First-principles data

formula, space group, case, functional, mean atomic volume [Å³ per atom], experiment
Cd2 O6 Sn1 Ti1, R3, -1% equibiaxial strain in (0001), PBEsol, 12.3, -
BeZnS2, R3m, +2% biaxial strain in the (0001) plane, PBE+U, 17.9, -
wurtzite SiGe, P63mc, -1% uniaxial strain along [1-100], LDA, 20.4, -
ScGe2TaO6, Fm-3m, -, AM05, 12.7, -
Cu2ZnSnSe4, I-42m, -0.8% uniaxial strain along [100], PBE, 23.9, unstrained Cu2ZnSnSe4 (I-42m): volume 22.93 Å³/atom (diffraction)
Cl3 K2 Na1, P3̄m1, -0.75% equibiaxial strain in (0001), MACE-MPA-0 (machine-learned potential), 29.1, -
ordered Hf₀.₅Zr₀.₅S₂, P2₁/m, -, LDA, 18.9, -
anatase TiO₂, I4₁/amd, under an applied pressure of 3 GPa, PBE, 11.5, "TiO2 (I41/amd) at ambient pressure: volume 11.35 Å³/atom (298 K, diffraction)"
AuInSTe, R3m, at 4.5 GPa, PET-MAD-S 1.6 (machine-learned potential), 25.9, -
O3 Sn1 Sr1, P4/mbm, -, PBE, 13.8, O3 Sn1 Sr1 (Pnma): volume 13.13 Å³/atom (diffraction)
Ge2 Pb1 Sn1, P4̄m2, -, r²SCAN, 30.4, -
Mo1 N3 W2, P6̄m2, -1% axial strain in the [11̄00] direction, PBEsol, 10.0, -
Mo3 P1, I4̄2m, -, r²SCAN, 14.5, "volume 14.46 Å³/atom (173 K, diffraction)"
TiPt2NiSi4, Pm, +1.6% biaxial strain in the (010) plane, PBE, 15.0, -
rutile SnO2, P42/mnm, -2.4% biaxial strain in the (110) plane, PBE, 12.1, unstrained SnO2 (P42/mnm): volume 11.91 Å³/atom (diffraction)
WC-type TaN, -, -, PW91, 10.9, volume 10.78 Å³/atom (diffraction)